First-principles data

## A15 trivanadium silicide
rev-vdW-DF2 results
ΔHf: -0.46 eV per atom
experiment: formation enthalpy -36 kcal/mol (298 K)

## triclinic KSbSe₂ in P1̄
PBEsol results
ΔHf: -0.67 eV per atom

## Pd2Si in P-62m
AM05 results
ΔHf: -0.79 eV per atom
experiment: formation enthalpy -240.2 kJ/mol

## monoclinic K₂Si₂O₅ (potassium disilicate) in Cc
optB88-vdW results
ΔHf: -2.71 eV per atom
experiment: formation enthalpy -2508.7 kJ/mol (monoclinic, 298 K)

## monoclinic KSi₂P₃ in C2/c
revPBE+D3 results
ΔHf: -0.37 eV per atom

## monoclinic nickel diphosphide
LAK results
ΔHf: -0.34 eV per atom
experiment: formation enthalpy -40 kcal/mol (298 K)

## orthorhombic ZnTm₂S₄ in Pnma
PBEsol results
ΔHf: -1.73 eV per atom

## rock-salt tantalum carbide in Fm3̄m
vdW-DF-cx results
ΔHf: -0.71 eV per atom
experiment: formation enthalpy -34.2 kcal/mol, or -0.742 eV/atom (NaCl type, 298 K)

## Ni2HfGa in Fm-3m
MACE-MPA-0 (a learned potential that was trained on PBE), at its own relaxed structure and not DFT's results
ΔHf: -0.56 eV per atom

## tetragonal Cd₃As₂ (cadmium arsenide) in I4₁/acd
r²SCAN+D4 results
ΔHf: -0.17 eV per atom
experiment: formation enthalpy -10 kcal/mol (298 K)

## orthorhombic Ru₃Ba₄O₁₀ in Cmce
PBE0 results
ΔHf: -2.02 eV per atom

## GdScO3 in Pnma
PBE0 results
ΔHf: -3.66 eV per atom

## cubic Cd₄As₂Br₃ in Pa3̄
r²SCAN+D3 results
ΔHf: -0.62 eV per atom

## tetragonal scheelite bismuth vanadate
r²SCANh results
ΔHf: -2.10 eV per atom

## D019 lanthanum trialuminide, at the r2SCAN geometry
RPA results
ΔHf: -0.49 eV per atom
experiment: formation enthalpy -176 kJ/mol (powder, direct calorimetry)

## rock-salt LiCl in Fm-3m
HSE06 results
ΔHf: -1.94 eV per atom
experiment: formation enthalpy -408 kJ/mol, or -2.11 eV/atom (298 K)